compound & symmetry & system & experiment & method & remark & result \\
\hline
ZnCdCl$_4$ & - & two-dimensional (2D) nanosheet & - & LDA+U & - & electron affinity χ 3.78 eV \\
GeTiO$_3$ & Pm-3m & - & - & PBE & - & bulk modulus 181 GPa \\
Mg2SnO4 & Fd-3m & on the lattice of Mg2GeO4 & unstrained Mg2SnO4 (alloy, Fd-3m): static permittivity = 7.6 (microwave cavity) & PBEsol & - & static dielectric constant κ 9.2 \\
GaAlO3 & R-3 & - & GaAlO3 (alloy, R-3c): band gap = 6.45 eV (film, XPS energy-loss onset) & LDA & - & computed direct gap E$_g$,dir 3.860 eV \\
Mn2SiWO7 & Cm & - & - & PET-OMat-S (machine-learned potential) & without LO-TO splitting & top zone-centre optical mode 975 cm⁻¹ \\
cinnabar (HgS) & - & -3% (0001) biaxial strain, out-of-plane dimension fixed & unstrained HgS (hexagonal, P3121): band gap = 2.0 eV (300 K) & GW (G0W0@PBE) & - & computed band-gap energy 1.58 eV \\
PdCo$_4$Fe$_5$ & P4/mmm & (001) biaxial strain, ε = +1% & - & LDA & - & electronic DOS in a window of about ±0.2 eV centered on the Fermi energy 0.824 states/eV per atom; spin polarization around the Fermi energy -66.22 %; highest spin magnetic moment among all atomic sites 2.801 μB \\
Sn3N4 & I-43d & - & - & GLLB-SC & - & orientationally averaged effective hole mass (harmonic average) 0.952 m_0 \\
GeSi$_5$N$_8$ & Pm & under uniaxial strain of +2% in the [010] direction, other dimensions fixed & - & PBE & - & applied uniaxial stress (σ > 0 for tension) 9.440 GPa \\
LiAgTaNbO6 & R3 & - & - & PW91 & doubtful & orientationally averaged effective hole mass (harmonic average) 1.947 m_0 \\
GaScYN$_3$ & I4mm & - & - & LDA & - & mean atomic volume 11.7 Å^3/atom \\
Ru$_2$NbTa & P4/mmm & +3% (100) biaxial strain, out-of-plane dimension fixed & - & PBE & doubtful & mean magnitude of the group velocity on the Fermi surface 3.785 10⁵ m/s \\
NbErC$_2$ & R-3m & - & - & PBEsol & - & net spin moment 0.69 μB per atom \\
CuO & P42/mmc & +2.4% biaxial strain in the (001) plane, other dimensions held & - & SevenNet-l3i5 (machine-learned potential) & - & energy difference ΔE with respect to the unstrained lattice 10.28 meV per atom; mean in-plane stress (negative in compression) 5.932 GPa \\
Ge3Si3N8 & C2 & +1.5% shear strain between [010] and [001] & - & PBE & doubtful & orientationally averaged effective hole mass (harmonic average) 1.309 m_0 \\
epsilon-SnAg$_3$ & Pmmn & +2.4% (001) biaxial strain, out-of-plane dimension fixed & - & PBEsol & - & average nearest-neighbor distance ⟨d$_{NN}$⟩ 2.942 Å; minimum distance from Sn to its nearest neighbors 2.963 Å; largest Sn–ligand distance in the first coordination shell 3.031 Å \\
Zr$_3$HfO$_8$ & C222 & - & - & PBEsol & - & formation energy -3.55 eV atom⁻¹ \\
In$_2$Sc$_2$YN$_5$ & Immm & +1.6% (001) biaxial strain, out-of-plane dimension fixed & - & PBE & doubtful & static dielectric constant κ 95.4 \\
PtGeAs & F-43m & - & - & LDA & - & softest optical mode frequency at q = 0 (negative if unstable) 165.8 cm⁻¹ \\
Sc$_2$Ge$_2$Se$_5$ & P-3m1 & - & - & GW (G0W0@PBE) & - & computed direct gap E$_g$,dir 1.163 eV \\
TiSi$_3$O$_8$ & Immm & - & - & HSE06 & - & computed direct gap E$_g$,dir 3.594 eV \\
ScLaO$_3$ & P6$_3$/mmc & - & ScLaO3 (Pnma): volume = 13.31 Å³/atom (diffraction) & PBEsol & - & mean atomic volume 14.8 Å^3/atom \\
AlPO$_4$ & I-4 & - & AlPO4 (phase not stated): optical gap = 8.1 eV & HSE06 & - & computed band-gap energy 7.59 eV \\
GaNi2Cu & Fm-3m & - & - & PET-OMat-S (machine-learned potential) & - & mean atomic volume 11.7 Å^3/atom \\
V$_2$AgLaO$_6$ & P4/mmm & - & - & MACE-MPA-0 (machine-learned potential) & - & softest optical mode frequency at q = 0 (negative if unstable) -173.4 cm⁻¹ \\
Bh PtCo & - & - & PtCo (P4/mmm): volume = 13.34 Å³/atom (diffraction) & PBEsol & - & mean atomic volume 13.1 Å^3/atom \\
Al$_2$FeLa$_3$O$_9$ & P4/mmm & - & - & WC & doubtful & net spin moment 0.16 μB per atom \\
Zr$_2$SnBaO$_6$ & Pmm2 & (001) biaxial strain, ε = -1% & - & r²SCAN & - & mean atomic volume 14.6 Å^3/atom \\
Au2PdIn3Sn6 & Cm & +0.75% biaxial strain in the (100) plane & - & PBEsol & - & largest Au–ligand distance in the first coordination shell 2.967 Å; lattice strain perpendicular to the (100) planes -1.061 % \\
Ca$_3$BN$_2$Br$_3$ & R32 & - & - & PBEsol & - & CBM effective mass 0.38 m_0 \\
Al$_2$Ga$_2$SiO$_8$ & Cm & (001) biaxial strain, ε = -0.75% & - & MACE-MPA-0+D3(BJ) (machine-learned potential) & - & mean atomic volume 10.0 Å^3/atom \\
GaAl$_3$S$_6$ & R3 & +1.5% strain applied along the [0001] axis & - & GW (G0W0@PBE) & - & computed direct gap E$_g$,dir 2.950 eV \\